First-principles data

| compound | space group | system | method | remark | highest Γ-point phonon frequency [cm^-1] | experiment |
|---|---|---|---|---|---|---|
| Ir2CoGa | P4/mmm | - | PBEsol | not the ground state; without LO-TO splitting | 249 | - |
| Au2NiIn | I-4m2 | - | SevenNet-0 (machine-learned potential) | without LO-TO splitting | 136 | - |
| HSbS2 | #12 | +2.4% biaxial strain in the (010) plane | HSE06+D3(BJ) | without LO-TO splitting | 2629 | - |
| Li2GaScO4 | #82 | on the lattice of Li2GaAlO4 | HSE06 | without LO-TO splitting | 721 | - |
| KScMnCl6 | #149 | - | HSE06 | without LO-TO splitting | 315 | - |
| CdSiPBi | I212121 | - | PBEsol | without LO-TO splitting | 413 | - |
| SbTe2 | #12 | - | r2SCAN+D3(BJ) | without LO-TO splitting | 179 | - |
| Zr2Sn | #139 | - | HISS | without LO-TO splitting | 225 | - |
| Co2NbSi2 | #139 | - | HSE06 | without LO-TO splitting | 561 | - |
| ZrAgGa2 | #123 | - | PBEsol | without LO-TO splitting | 224 | - |
| WMoSi2 | P-6m2 | - | PBEsol | without LO-TO splitting | 441 | - |
| Mg6GeO8 | #225 | at 3 GPa | r2SCAN | without LO-TO splitting | 639 | - |
| CdRhNiPb | #216 | - | SevenNet-0 (machine-learned potential) | without LO-TO splitting | 133 | - |
| Hg3As2I2 | #12 | at 1 GPa | vdW-DF2 | without LO-TO splitting | 211 | - |
| ZnGa2SiP4 | #121 | - | r2SCAN | without LO-TO splitting | 473 | - |
| W2IrAg | #47 | - | MACE-MPA-0 (machine-learned potential) | without LO-TO splitting | 188 | - |
| Cd2MgSe3 | #44 | - | PBEsol | without LO-TO splitting | 277 | - |
| InGaPSb | Pmm2 | - | HSE06 | without LO-TO splitting | 323 | - |
| indium(III) antimonide | #63 | - | PBEsol | without LO-TO splitting | 134 | InSb (zinc blende, F-43m): highest zone-centre phonon = 180 cm⁻¹ (Raman spectroscopy) |
| In4SnO8 | #12 | - | MACE-MPA-0 (machine-learned potential) | without LO-TO splitting | 643 | - |
| BaIn2P2 | #166 | - | PBEsol | without LO-TO splitting | 261 | - |
| AlB2As3 | #119 | at 10 GPa | PBEsol | without LO-TO splitting | 701 | - |
| Ni5Pd | #155 | - | EAM (force field) | without LO-TO splitting | 285 | - |
| GaSbSSe3 | P1 | - | PBEsol | without LO-TO splitting | 338 | - |